Calculated properties

Within DFT-PBEsol, C14 Laves phase TiCr2 is found to have a cell volume per atom of 13.0 Å³/atom. When it is measured, the volume is 14.05 Å³/atom (diffraction).
Within r2SCAN+D3, FeV2O4 (#227) (remark: D3 may have made this false) is found to have an E_f of -2.32 eV per atom.
Within r2SCAN+rVV10, spinel CdCr2O4 (Fd-3m) is found to have a m_spin(Cr) of 2.42 μB.
B1 strontium oxide (on the r2SCAN structure) was studied in DFT-HSE06, where its calculated lowest direct bandgap equals 4.89 eV. In the lab, it shows a smallest direct gap of 5.79 eV (NaCl structure, 2 K, at X).
Within DFT (LDA), CeIn3 (#221) is found to have a cell volume per atom of 23.9 Å³/atom. Experimentally, CeIn3 (Pm-3m) has a volume of 25.80 Å³/atom (diffraction).
Within DFT-PBE, K2EuSiSe5 (#14) is found to have a unit cell dimension a of 11.779 angstrom, a length of lattice vector b of 10.019 angstrom, a c lattice constant of 8.980 angstrom and a ∠(a, c) of 90.76 degrees.
nickel chromite (#227) was studied in AM05, where its total magnetic moment per atom equals 0.14 Bohr magnetons per atom. In experiments on NiCr2O4 (Fd-3m), the saturation moment per atom is 0.043 μB (spinel).
yttrium iron garnet (YIG) was studied in DFT-r2SCAN, where its longitudinal wave velocity vl equals 7.20 km/s, its transverse sound velocity equals 3.82 km/s and its TD equals 559 K. Measurements on it find a longitudinal speed of sound of 7.193 km/s (garnet, 293 K, Hill average of single-crystal elastic constants, ultrasonic pulse), a transverse speed of sound of 3.886 km/s (garnet, cubic, 293 K, Hill average of single-crystal constants, ultrasonic pulse) and a Debye temperature of 567 K (garnet, 293 K, from elastic constants, from room-temperature elastic constants).
B2 TmCd was studied in BEEF-vdW, where its E_f equals -0.28 eV per atom.
Within PBE+D3, cubic STO (#221) is found to have a single-crystal elastic constant C33 of 335 GPa, a single-crystal elastic constant C44 of 113 GPa and a single-crystal elastic constant C66 of 113 GPa. Experimentally, SrTiO3 (Pm-3m) has a C44 of 127 GPa (cubic).
BaHo2ZnO5 (#62) was studied in r2SCAN+D4, where its unit cell dimension a equals 12.240 angstrom, its length of lattice vector b equals 5.670 angstrom and its c lattice constant equals 7.009 angstrom. When BaHo2ZnO5 (Pnma) is measured, a = 7.071, b = 12.342, c = 5.712 Å (orthorhombic green phase (BaY2CuO5 type), (Pbnm setting, x-ray powder Rietveld refinement, on the paper's own axes).
Within DFT-PBEsol, α-gallium fluoride is found to have an E_f of -2.62 eV per atom. As measured, it has a formation enthalpy of -1163 kJ/mol, or -3.0134 eV/atom (298 K).
Within r2SCAN+rVV10, cobalt orthosilicate (#62) is found to have a calculated bandgap of 1.29 eV.
Pb2MnO4 (#114) was studied in PBE+U, where its cell volume per atom equals 16.1 Å³/atom. In the lab, Pb2MnO4 (P-421c) shows a volume of 14.98 Å³/atom (diffraction).
Within an optimally tuned hybrid with spin-orbit coupling, Na2CdSnS4 (#5) (on the r2SCAN+rVV10 structure) is found to have a calculated lowest direct bandgap of 3.81 eV.
Within revPBE+D3, terbium phosphate (#141) (remark: without LO-TO splitting) is found to have a highest optical phonon frequency at Γ of 1025 cm^-1. Experiment gives TbPO4 (I41/amd) a highest zone-centre phonon of 1049 cm⁻¹ (zircon, single crystal, 298 K, highest Raman-active mode, B1g internal; 11 of 12 expected Raman modes observed, polarized Raman).
Within PBE0, rhombohedral LAO (#167) is found to have a bulk modulus of 201 GPa. In the lab, it shows a bulk modulus of 190 GPa.
Within optB86b-vdW, A15 Nb3Au is found to have a unit cell dimension a of 5.204 angstrom. As measured, Nb3Au (Pm-3n) has a = 5.203 Å (W3O type (cP8), polycrystal, X-ray diffraction).
rutile manganese(II) fluoride was studied in PBE0 (remark: without LO-TO splitting), where its highest optical phonon frequency at Γ equals 472 cm^-1. As measured, it has a highest zone-centre phonon of 480.5 cm⁻¹ (rutile, antiferromagnetic, 5 K, Raman scattering).
Within optB88-vdW, rutile-type chromium dioxide is found to have a total magnetic moment per atom of 0.67 Bohr magnetons per atom. When CrO2 (P42/mnm) is measured, the saturation moment per atom is 0.677 μB.
β-magnesium molybdate (#12) was studied in DFT-HSE06, where its cell volume per atom equals 13.4 Å³/atom. Measurements on it find a volume of 13.23 Å³/atom (293 K, diffraction).
Within r2SCAN+D3, phenakite (beryllium silicate) is found to have an effective isotropic shear modulus μ of 104 GPa, an E_iso of 265 GPa, a polycrystalline Poisson's ratio ν of 0.272, a single-crystal elastic constant C11 of 338 GPa, a single-crystal elastic constant C12 of 144 GPa and a single-crystal elastic constant C13 of 92.9 GPa. Experimentally, Be2SiO4 (R-3) has a shear modulus of 98.9 GPa (phenacite, single crystal, 298 K, isotropic average), a C11 of 341.9 GPa, a C12 of 148 GPa and a C13 of 136 GPa.
Within DFT-PBE, grossular (Ca3Al2Si3O12) is found to have a unit cell dimension a of 11.962 angstrom. Measurements on it find a = 11.847 Å (293 K, diffraction).
L12 ZrRh3 was studied in r2SCAN+D3, where its bulk modulus equals 239 GPa.